DFT results

Lu$_4$N$_2$Te$_2$Se (C2/m) was studied in DFT-PBEsol, where its incompressibility equals 69 GPa. Ba2PtAu (Amm2) was studied in DFT-r2SCAN, where its formation enthalpy equals -0.83 eV per atom. Within r2SCAN-L, CrAu$_5$ (Cmmm) ((001) biaxial strain, ε$_∥$ = -2.25%, ε$_⊥$ = 0) is found to have a density of states within about 0.4 eV of the Fermi energy of 0.343 states/eV per atom and a largest atomic spin magnetic moment of 3.762 μB. 3R-AgInO$_2$ was studied in PET-OMat-S+D3(BJ) (machine-learned potential) (remark: without LO-TO splitting), where its maximum zone-center phonon frequency (no LO-TO splitting) equals 583 cm^-1. Measurements on it find a highest zone-centre phonon of 614 cm⁻¹ (3-layer polytype, powder, Raman). YScIn2N4 (P4mm) (-2% uniaxial strain along [001]) was studied in PBEsol on HSE06 bands + SOC (remark: doubtful), where its electron mobility averaged over all directions at room temperature equals 116.2 cm²/Vs, its mean transverse electron mobility (⊥ to the loading axis, 300 K) equals 174.3 cm²/Vs and its longitudinal hole mobility μ$_h$ (along the stress, T = 300 K) equals 98.20 cm²/Vs. Within DFT (LDA), TiRuAl$_2$ (F$\bar{4}$3m) is found to have a hole conductivity effective mass (directional harmonic mean) of 0.610 m₀, a polycrystalline shear modulus in the Voigt-Reuss-Hill approximation of 58.11 GPa, a Hill Young's modulus E$_H$ of 157.6 GPa, an elastic stiffness c11 of 205.3 GPa and an elastic stiffness c12 of 170.7 GPa. Within DFT-r2SCAN, InGa2P2As (I-4m2) (at 1.5 GPa) is found to have a lattice parameter a of 3.977 Å, a length of lattice vector c of 17.00 Å, a theoretical density of 4.834 g/cm^3, an average distance from each atom to its closest neighbor of 2.408 Å, a minimum distance from In to its nearest neighbors of 2.517 Å and a largest In–ligand distance in the first coordination shell of 2.517 Å. Within vdW-DF, CoCuPd$_8$ (Cmmm) (at 6 GPa) is found to have a density of states within about 0.2 eV of the Fermi energy of 1.531 states/eV per atom, a spin polarization ratio near the Fermi energy of -39.43 % and a largest atomic spin magnetic moment of 2.036 μB. Within HISS, Ti$_4$GeC$_2$P (P$\bar{6}$m2) is found to have a theoretical band-gap energy of 0.00 eV. Within WC, MgGePAs (I2$_1$2$_1$2$_1$) is found to have a V/N of 23.3 Å^3/atom. Within DFT-HSE06, ordered Mg$_{0.25}$Zn$_{0.75}$O (P3m1) (uniaxially strained by +1.5% along [0001]) is found to have a theoretical band-gap energy of 2.88 eV. In experiments on Mg0.25Zn0.75O (alloy, wurtzite, P63mc), the band gap is 3.8 eV (film, 300 K, optical absorption). ordered Ge$_{0.75}$Si$_{0.25}$ (P3m1) was studied in GFN1-xTB (tight binding), where its V/N equals 23.6 Å^3/atom. Ca$_5$B$_3$O$_9$F (Cm) (at 2 GPa) was studied in DFT-PBEsol, where its total (electronic + ionic) dielectric constant equals 12.0. Sr$_2$Ag$_3$In (Cm) (at 2 GPa) was studied in DFT-HSE06, where its density of states within about 0.2 eV of the Fermi energy equals 0.480 states/eV per atom. Within PET-MAD-S 1.6 (machine-learned potential), LiNbF6 (C2/m) is found to have a formation enthalpy of -3.39 eV per atom. Within BEEF-vdW, ordered Ta$_{2.5}$Nb$_{0.5}$C$_2$ (P4/m) (at 1.5 GPa) is found to have a density of states within about 0.2 eV of the Fermi energy of 0.429 states/eV per atom.